Computed values

We ran DFT-HSE06 on rhombohedral Al7As4Sb3 (R3) (+0.8% uniaxial strain along [0001]) and found that its calculated electronic band gap is 1.85 eV. Experimentally, Al7As4Sb3 (alloy, F-43m) has a band gap of 1.64 eV (film, photocurrent spectrum).

When monoclinic CmS2 (P21/m) is calculated with DFT-HSE06, the calculated electronic band gap is 0.00 eV.

When C17H22O5S (P1) (at 1.5 GPa) is calculated with HSE06+D3(BJ), the calculated electronic band gap is 4.59 eV.

When tetragonal YCo2B2 (I4/mmm) is calculated with DFT-HSE06, the calculated electronic band gap is 0.00 eV.

We ran DFT-HSE06 on monoclinic Co3Ni4Pt (P2/m) and found that its calculated electronic band gap is 0.00 eV.

We ran DFT (LDA) on Pb2SSe (P3m1) (on the lattice of Hg2SSe) and found that its calculated electronic band gap is 0.00 eV. Experiment gives unstrained PbS0.5Se0.5 (alloy, Fm-3m) a band gap of 0.33 eV (300 K).

When ZrTlAl2 (P4/mmm) is calculated with vdW-DF2, the calculated electronic band gap is 0.00 eV.

When tetragonal CrAu2 (I4/mmm) (+1.2% uniaxial strain along [001]) is calculated with DFT-HSE06, the calculated electronic band gap is 0.00 eV.